CH2N6O2 (P-1): calculated and measured properties

Volume. Calculations give 10.71 Å³/atom with r²SCAN+rVV10. Experiment gives 11.54 Å³/atom (293 K, diffraction).